{"compound": "AlB2-type TaB2", "space_group": "P6/mmm", "method": "WC", "remark": "doubtful", "density of states within about 0.4 eV of the Fermi level [states/eV per atom]": 0.308}
{"compound": "4H-ZnS", "space_group": "P63mc", "system": "started as P63mc", "method": "GGA-PBE", "energy relative to the zinc blende structure [meV/atom]": 1.43}
{"compound": "B3 AlP", "system": "(110) plane strained biaxially by -1.6%", "method": "WC", "lowest optical phonon at the zone centre (negative if imaginary) [cm⁻¹]": 443.5}
{"compound": "cubic BAs", "space_group": "F-43m", "system": "under 7.5 GPa", "method": "revPBE", "mean electron mass [electron masses]": 0.29}
{"compound": "HfNbN", "space_group": "P3m1", "method": "r²SCAN", "resistivity from phonons at 300 K (in the basal plane) [μΩ cm]": 39.93, "resistivity from phonons at 300 K (along c) [μΩ cm]": 25.38, "electron-phonon coupling constant λ": 0.241, "electrons' mean free path at 300 K [nm]": 10.03}
{"compound": "Ga2AlNP2", "space_group": "Imm2", "method": "SevenNet-l3i5 (machine-learned potential)", "elastic Debye temperature [K]": 407.1}
{"compound": "Zr3MoAl2N2", "space_group": "P3m1", "method": "GGA-PBEsol", "density [g/cm³]": 6.152, "mean distance to the nearest neighbour [Å]": 2.362, "lattice constant a [Å]": 3.175, "lattice constant c [Å]": 13.96, "mean distance from the Zr site to its 3 nearest neighbours [Å]": 2.232}
{"compound": "IrCu", "space_group": "P-6m2", "method": "PET-OMat-S (machine-learned potential)", "elastic constant C44 [GPa]": 48.47, "Poisson's ratio (Hill average)": 0.339, "longitudinal speed of sound in a polycrystal [km/s]": 4.568, "transverse speed of sound in a polycrystal [km/s]": 2.253, "elastic Debye temperature [K]": 316.3}
{"compound": "Hf2Ge", "space_group": "I4/mcm", "experimental value": "a = 6.595 Å (polycrystal, powder X-ray diffraction)", "method": "GGA-PBEsol", "density [g/cm³]": 12.66, "mean distance to the nearest neighbour [Å]": 2.745, "lattice constant a [Å]": 6.545, "lattice constant c [Å]": 5.262, "mean distance from the Ge site to its 10 nearest neighbours [Å]": 2.767}
{"compound": "NbSiAs", "space_group": "P4/nmm", "system": "-3.6% biaxial strain in the (001) plane", "method": "GGA-PBEsol", "strain normal to the (001) plane [%]": 2.017}
{"compound": "anhydrite (CaSO4)", "method": "HSE06+D3(BJ)", "calculated smallest direct gap [eV]": 8.628}
{"compound": "CuAlTe2", "space_group": "R-3m", "method": "PBE+U", "volume [Å³ per atom]": 29.3}
{"compound": "PdS", "space_group": "P63/mmc", "method": "r²SCAN", "resistivity times mean free path, ρλ (in the basal plane) [10⁻¹⁶ Ω m²]": 20.57, "resistivity times mean free path, ρλ (along c) [10⁻¹⁶ Ω m²]": 8.513}
{"compound": "TaMoCN", "space_group": "P3m1", "method": "AM05", "energy of formation [eV per atom]": -0.51}
{"compound": "ordered Mg0.5Zn0.5Se", "space_group": "R-3m", "method": "GGA-PBEsol", "bulk modulus [GPa]": 73}
{"compound": "Zr2CB", "space_group": "P-3m1", "system": "in the Zr2CN lattice", "method": "GGA-PBE", "density of states within about 0.2 eV of the Fermi level [states/eV per atom]": 0.465, "mean Fermi velocity [10⁵ m/s]": 4.445}
{"compound": "LaNiBN", "space_group": "P4/nmm", "experimental value": "volume = 13.29 Å³/atom (diffraction)", "method": "r²SCAN", "volume [Å³ per atom]": 13.0}
{"compound": "CsK2P", "space_group": "Fm-3m", "method": "r²SCAN", "energy of formation [eV per atom]": -0.31}
{"compound": "MoZr3N4", "space_group": "P-6m2", "method": "r²SCAN", "lowest optical phonon at the zone centre (negative if imaginary) [cm⁻¹]": 82.75}
{"compound": "ordered In0.5Ga0.5N", "space_group": "P3m1", "system": "(0001) plane strained biaxially by +1.2%", "method": "GGA-PBEsol", "bulk modulus [GPa]": 145}
{"compound": "theta-TaN", "system": "under 12 GPa", "experimental value": "TaN (P-6m2) at ambient pressure: volume = 10.78 Å³/atom (diffraction)", "method": "GGA-PBE", "volume [Å³ per atom]": 10.6}
{"compound": "LaAuGe", "space_group": "P63mc", "system": "-0.75% biaxial strain in the (0001) plane", "method": "LDA", "remark": "doubtful", "density of states within about 0.2 eV of the Fermi level [states/eV per atom]": 0.207}
{"compound": "wurtzite CdSe", "space_group": "P63mc", "experimental value": "volume = 28.05 Å³/atom (diffraction)", "method": "r²SCAN", "volume [Å³ per atom]": 28.9}
{"compound": "magnesite (MgCO3)", "method": "r²SCAN", "hole mass (harmonic mean over directions) [m_e]": 3.126}